Computed values

When Ti₃AlN (space group Pm3̄m) (+2.4% uniaxial strain along [001]) is calculated with HSE06 hybrid DFT, the calculated energy gap is 0.00 eV.

We ran r2SCAN meta-GGA on Ti₆ZnSn (space group P4/mmm) (-3% uniaxial strain along [001]) and found that its unit-cell parameter a is 4.114 angstrom, its lattice parameter c is 15.97 angstrom, its ρ_calc is 5.791 g/cm3, its mean NN distance is 2.850 angstrom, its shortest Zn nearest-neighbour distance is 2.809 angstrom and its longest center-to-vertex distance in the Zn coordination polyhedron is 2.909 angstrom.

When Zr6MoWN12 (space group Cm) (+0.5% uniaxial strain along [010]) is calculated with DFT (PBEsol), the strain energy is 0.278 meV atom⁻¹ and the σ_uniaxial (tensile > 0) is 1.624 GPa.

We ran r2SCAN meta-GGA on Ca₂Pt₂Al (space group Immm) (+0.75% uniaxial strain along [001]) and found that its longest center-to-vertex distance in the Al coordination polyhedron is 2.514 angstrom and its avg. transverse strain εT is -0.139 %.

We ran WC on NbFe₂ (space group Fd3̄m) (on the lattice of LuFe2) and found that its DOS near EF (about ±0.2 eV) is 1.455 states/eV per atom, its spin polarization near the Fermi level is -13.63 % and its largest atomic spin magnetic moment is 1.711 μ_B.

We ran r2SCAN meta-GGA on NbWO₄ (space group Cmmm) and found that its ρ_calc is 8.238 g/cm3, its mean NN distance is 1.992 angstrom, its unit-cell parameter a is 7.010 angstrom, its b lattice parameter is 7.061 angstrom, its lattice parameter c is 2.775 angstrom and its mean distance between the tungsten site and the 6 closest atoms is 2.013 angstrom.

We ran GW (G0W0 from PBEsol) on HfSiC₂ (space group P6₃mc) and found that its calculated energy gap is 1.46 eV.

We ran MACE-MPA-0 (machine-learned potential) on Au₅Al₃ (space group P4/mmm) and found that its formation energy is -0.31 eV atom⁻¹.

We ran DFT-LDA on ScOBr (space group C2/m) and found that its conduction-band effective mass is 2.79 m₀.

When BaSe (space group P6₃/mmc) is calculated with HSE06 hybrid DFT, the calculated energy gap is 2.48 eV. Experimentally, BaSe (cubic) has a band gap of 3.6 eV (70 K, direct).

We ran r2SCAN-L on Ni2AuZn (space group I4/mmm) (-2.25% biaxial strain in the (001) plane) (remark: doubtful: the average over energy may be far from the value at the Fermi level itself, and can even change the other way) and found that its DOS near EF (about ±0.2 eV) is 0.888 states/eV per atom.

When LiRhNiGa (space group F4̄3m) is calculated with DFT-LDA, the compression modulus is 171 GPa.

When Na₂TcFCl₅ (space group I4mm) is calculated with TASK, the DOS near EF (about ±0.2 eV) is 1.005 states/eV per atom.

We ran mBEEF on UAg₂Si₂ (space group P4/nmm) and found that its DOS near EF (about ±0.2 eV) is 0.598 states/eV per atom, its spin polarization near the Fermi level is 37.61 % and its largest atomic spin magnetic moment is 2.603 μ_B.

When VO₂ (space group Fm3̄m) is calculated with r2SCAN meta-GGA, the compression modulus is 274 GPa. When VO2 (monoclinic M1, P21/c) is measured, the bulk modulus is 213 GPa (300 K, high-pressure powder XRD).

We ran TM on AlGeNO2 (space group Imma) (on the lattice of ScGeNO2) and found that its calculated energy gap is 0.00 eV.

We ran WC on Co₃Pb (space group Cmcm) and found that its net spin moment is 0.84 μ_B/atom.

When Ag6TaNbS8 (space group P-4m2) is calculated with HSE06 hybrid DFT, the atomic volume is 28.8 Å^3/atom.

We ran r2SCAN meta-GGA on Mg₂TiSiN₄ (space group Pmn2₁) (+1.5% biaxial strain in the (001) plane) and found that its strain energy is 4.414 meV atom⁻¹ and its mean in-plane stress σ∥ (positive = tensile) is 4.148 GPa.

When LaNiO₆I (space group P312) is calculated with HISS, the elastic stiffness constant C44 is 66.84 GPa, the largest atomic spin magnetic moment is 1.766 μ_B, the isotropic Poisson ratio (VRH) is 0.317, the longitudinal sound speed in the polycrystalline material is 6.153 km/s, the polycrystalline shear wave velocity is 3.183 km/s and the Debye characteristic temperature from elastic data is 448.1 K.

We ran LDA (VWN) on IrCo₅ (space group P6̄2m) (+3.6% shear strain between [1-100] and [0001]) and found that its DOS near EF (about ±0.2 eV) is 1.391 states/eV per atom, its spin polarization near the Fermi level is 4.51 % and its largest atomic spin magnetic moment is 1.610 μ_B.

We ran DFT (PBEsol) on Tl₂NbO₃F (space group I4mm) (-0.5% uniaxial strain along [100]) (remark: doubtful) and found that its conduction-band effective mass is 0.44 m₀.

We ran DFT (PBEsol) on PrVO₃ (space group Pm3̄m) and found that its DOS near EF (about ±0.2 eV) is 1.794 states/eV per atom, its spin polarization near the Fermi level is 77.81 % and its largest atomic spin magnetic moment is 2.124 μ_B. When PrVO3 (P21/c) is measured, the ordered moment is 1.62 μB (single crystal, for Pr, 10 K, single-crystal neutron diffraction).

When LaPt4Si (space group Cmmm) (on the lattice of LaNi4Si) is calculated with DFT (PBEsol), the reflectance R at λ = 589 nm is 60.92 %, the 589 nm refractive index is 2.748, the Im(ñ) at 589 nm is 3.752, the 193 nm refractive index is 1.726 and the Im(ñ) at 193 nm is 2.011.